C15 Laves phase Pd2Ba (No. 227), Pd-site Au, substitution level 1/16; DFT (r2SCAN); lattice constant a: 8.041 Å; mean distance from the doped site to its 6 nearest neighbours: 2.841 Å; change in volume per atom: 0.819 %
rock-salt lead selenide; DFT (PBE); longitudinal speed of sound in a polycrystal: 3.218 km/s; transverse speed of sound in a polycrystal: 1.833 km/s; elastic Debye temperature: 194.9 K [experiment: longitudinal speed of sound = 3220 m/s (NaCl type), transverse speed of sound = 1.76 km/s (NaCl type), Debye temperature = 153 K (rock salt, ceramic, calorimetric, low-temperature heat capacity)]
theta-TaN (P-6m2), neutral H interstitial, 36-atom cell; BLYP; density of states within about 0.4 eV of the Fermi level: 0.067 states/eV per atom
rhodium trifluoride (RhF3) (No. 167), (11-20)-oriented surface, film thickness 7.3 Å; DFT (PBEsol); mean distance to the nearest neighbour: 1.936 Å; distance between the film's outermost nuclei: 6.968 Å; shortest distance between two atoms: 1.872 Å
AuAgK4P2 (No. 12); DFT (PBEsol); mean electron effective mass: 0.29 electron masses
Li2Na2TeSe (No. 160), (11-20)-oriented surface, film thickness 11.8 Å; DFT (PBEsol); surface energy: 0.28 J/m²
In2Ga2PAs2Sb (Pmm2); DFT (PBE) (remark: doubtful: it includes the strain energy of another functional's geometry); energy of mixing from In4PAs2Sb and Ga4PAs2Sb in the Pmm2 structure: 22.25 meV/atom
Hg5STe4 (Imm2), Bi substituting for Te (site 1 of 2), 25% Bi; DFT (PBEsol); lattice constant a: 4.430 Å; lattice constant b: 22.73 Å; lattice constant c: 6.533 Å; mean distance from the doped site to its 4 nearest neighbours: 2.843 Å; change in volume per atom: 0.910 %
B27 titanium monosilicide, (0 0 1)-oriented surface, film thickness 5.0 Å; DFT (r2SCAN); work function: 4.36 eV
PbSi11 (P3m1), Al substituting for Si (site 5 of 11), 1 in 44; DFT (PBE); density of states within about 0.4 eV of the Fermi level: 0.070 states/eV per atom
BiSbBr6 (C2); DFT-LDA; bulk modulus: 16 GPa
FeB-type NiY, (0 1 0)-oriented surface, film thickness 4.1 Å; DFT (PBE) (remark: doubtful); density of states within about 0.2 eV of the Fermi level: 0.468 states/eV per atom
Li3Cl2I (No. 139), (1 1 0)-oriented surface, film thickness 8.2 Å; DFT (PBEsol); electron affinity: 1.55 eV
NiSbSe (P213), (001) surface, 6.0 Å film; WC (remark: doubtful: it includes the strain energy of another functional's geometry); surface energy: 0.74 J/m²
Ga2TeSe, sheet; PET-OMat-S (machine-learned potential); energy of mixing from GaTe and GaSe as such sheets: 10.86 meV/atom
AlGaScHf (No. 74); DFT (PBEsol) (remark: doubtful: it includes the strain energy of another functional's geometry); energy of mixing from Sc2GaAl and Hf2GaAl in the Cmmm structure: 35.79 meV/atom
TiTaRu2 (Pmma); MACE-MPA-0 (machine-learned potential); volume: 15.2 Å³ per atom
Te5Se (No. 5), (1 0 0)-oriented surface, film thickness 5.8 Å; DFT (PBE); ionization potential: 5.54 eV
TiVO4 (Cmmm); vdW-DF; density of states within about 0.2 eV of the Fermi level: 0.473 states/eV per atom; spin polarisation near the Fermi level: 99.75 %; largest spin moment on one atom: 0.934 μB
SnTaS2Se2 (No. 6), two-dimensional (2D) nanosheet, thickness of 2 layers; DFT-LDA; density of states within about 0.2 eV of the Fermi level: 0.410 states/eV per atom
CdMgSSe (No. 156), (11-20)-oriented surface, film thickness 6.3 Å; DFT (r2SCAN); ionization potential: 6.39 eV
AuBe5-type Ni5Zr, neutral vacant Ni site (16-fold site), 24-site supercell; AM05 (remark: doubtful); density of states within about 0.4 eV of the Fermi level: 1.137 states/eV per atom; spin polarisation near the Fermi level: -7.67 %
ordered Ta0.5Nb0.5P (No. 44), (0 1 0)-oriented surface, film thickness 5.0 Å; DFT (PBE); work function: 4.60 eV
Si3GeSn2 (No. 44), (1 0 0)-oriented surface, H-capped slab of thickness 8.2 Å; GLLB-SC; calculated band gap: 1.46 eV
Pt2SnS2TeSe3, two-dimensional (2D) nanosheet; DFT (r2SCAN) (remark: doubtful); electron affinity: 4.17 eV
AlB2-type hafnium diboride, neutral interstitial H, (0001) biaxial strain ε = +1.6%, 24-atom cell, Hf-rich limit; LAK; formation energy: 1.92 eV
CuScS2 (No. 156), neutral vacant Sc site, 36-atom cell, chemical potentials of the pure elements; MACE-MPA-0 (machine-learned potential); formation energy: 5.09 eV
Ga2In2Sb3P (No. 42); DFT (PBEsol); volume: 29.1 Å³ per atom
CoReP (No. 62); PET-OMat-S (machine-learned potential); volume: 11.9 Å³ per atom
C54 titanium digermanide; BLYP; density of states within about 0.2 eV of the Fermi level: 0.355 states/eV per atom
A-type yttrium oxide (No. 164), (11-20)-oriented surface, film thickness 5.5 Å; DFT-LDA; calculated band gap: 2.16 eV [experiment: bulk Y2O3 (Ia-3): band gap = 5.6 eV (approximate)]
beta-Ga2O3 (C2/m), (001) surface, 11.3 Å film; DFT-LDA (remark: doubtful: it includes the strain energy of another functional's geometry); surface energy: 1.64 J/m²